DFT results

Calculations on As1 P1 Rb2 S4 [P1, No. 1] with GGA-PBEsol yield a bulk modulus B_0 of 12 GPa. Calculations on α-SnS [Pnma] (at 3 GPa) with PET-OMAD-S (machine-learned potential) yield a bulk modulus B_0 of 58 GPa. As measured, SnS (Pnma) has a bulk modulus of 36.6 GPa (synchrotron powder XRD under pressure). Calculations on Ga1 In1 Sb1 [P6₃/mmc, No. 194] with SevenNet-l3i5 (machine-learned potential) yield a bulk modulus B_0 of 41 GPa. With GGA-PBEsol, we obtain for Mo1 N3 W2 [Cm, No. 8] a bulk modulus B_0 of 392 GPa. Calculations on barium sulfate [Cmcm, No. 63] with GGA-PBEsol yield a bulk modulus B_0 of 48 GPa. Experiment gives BaSO4 (barite, Pnma) a bulk modulus of 58.9 GPa (isotropic polycrystalline average). With MACE-MPA-0 (machine-learned potential), we obtain for Al4 O8 Si1 [C2/m, No. 12] a bulk modulus B_0 of 187 GPa. In experiments on Al4 O8 Si1 (mullite, Pbam), the bulk modulus is 167.5 GPa (single crystal, 298 K, derived from single-crystal elastic constants, resonant ultrasound spectroscopy). With HSE, we obtain for Ga1 In1 Pd2 [P4/mmm, No. 123] a bulk modulus B_0 of 136 GPa. Calculations on C1 La1 Mo2 Si2 [P4/mmm, No. 123] with HSE yield a bulk modulus B_0 of 183 GPa.